DFT results

At the PBEsol+SOC level, YbRu2Ge2 (space group I4/mmm, #139) shows a density of states within about 0.4 eV of the Fermi level of 0.552 states/eV per atom.

At the DFT-LDA level, a neutral missing Mg atom in MgY4Ga3 (space group P4/mmm, #123) (32 atoms per supercell, pure elements as reference) (remark: doubtful: it includes the strain energy of another functional's geometry) shows a formation energy of 0.70 eV.

According to DSH, As substituting for Te (next to 3 In) in AgIn5Te8 (space group P-42m) (1 in 16) (remark: doubtful) has a theoretical widest gap near the Fermi level of 0.785 eV. In the lab, undoped AgIn5Te8 (P-42m) shows a band gap of 1.11 eV (optical).

At the r²SCAN level, ordered Cd0.6Hg0.4S0.4Te0.6 (space group R3m, #160) shows a lattice constant a of 4.456 Å, a lattice constant c of 54.53 Å, a density of 6.297 g/cm³, a mean distance to the nearest neighbour of 2.680 Å and a shortest distance between two atoms of 2.534 Å.

According to GGA-PBEsol, Ta-site Pd (7-fold site) in Ta3B4 (space group Immm, #71) (1 in every 15 substituted) has a density of states within about 0.4 eV of the Fermi level of 0.261 states/eV per atom.

At the PET-OMat-S (machine-learned potential) level, a (11-20)-oriented surface of IrAg2CuAl4 (space group P3m1, #156) (8.4 Å thick) (remark: doubtful: the cells may differ in a second way, such as a distortion that only some of them made, so their differences needn't come from the stated change) shows a surface energy of 1.12 J/m2.

At the r²SCAN+D4 level, Cd-site Bi (site 2 of 3) in Cd2HgS3 (space group P1, #1) (1 in every 12 substituted) (remark: doubtful: it includes the strain energy of another functional's geometry) shows a substitution energy of 2.37 eV.

At the mBEEF level, the (010) surface of Fe3Ni (space group Immm) (9.8 Å film) shows a work function of 4.70 eV.

According to r²SCAN, Pd-site Ag in Mg5PdZn2 (space group Fmmm, #69) (1 in every 8 substituted) has a substitution energy of 0.94 eV.

According to MS-PBEl, a (1 1 0)-oriented surface of WPt3Cu2 (space group P4/mmm, #123) (7.8 Å thick) (remark: doubtful: it includes the strain energy of another functional's geometry) has a surface energy of 2.39 J/m2.

According to r²SCAN+rVV10, Au-site Mn in BaLaAuTe3 (space group Cmcm, #63) (1 in every 6 substituted) (remark: doubtful: the moment doesn't fit the electron count, so bands are partly filled on this k-mesh) has a net spin moment of the cell of 4.996 μB and a largest spin moment on one atom of 4.367 μB.

At the MACE-MPA-0 (machine-learned potential) level, HfZrMoZn (space group P4mm, #99) (remark: without LO-TO splitting) shows a highest zone-center phonon of 172 cm-1.

According to GGA-PBEsol, Zr3In2Al (space group P4/mmm, #123) has an elastic constant C33 of 158.8 GPa, an elastic constant C44 of 87.97 GPa, a Poisson's ratio (Hill average) of 0.280, a longitudinal speed of sound in a polycrystal of 4.994 km/s, a transverse speed of sound in a polycrystal of 2.760 km/s and an elastic Debye temperature of 334.9 K.

At the HSE level, a (0001)-oriented surface of AcAt3 (space group P63/m, #176) (9.8 Å thick) shows a theoretical band gap of 3.46 eV.

According to r²SCAN, RhAg2Au6 (space group Immm, #71) has a density of 16.27 g/cm³, a mean distance to the nearest neighbour of 2.849 Å, a lattice constant a of 4.091 Å, a lattice constant b of 8.631 Å, a lattice constant c of 8.677 Å and a mean distance from Au to its 12 nearest neighbours of 2.888 Å.

At the vdW-DF3-opt1 level, the (11-20) surface of TaGe2 (space group P6222) (9.1 Å film) shows a work function of 4.36 eV.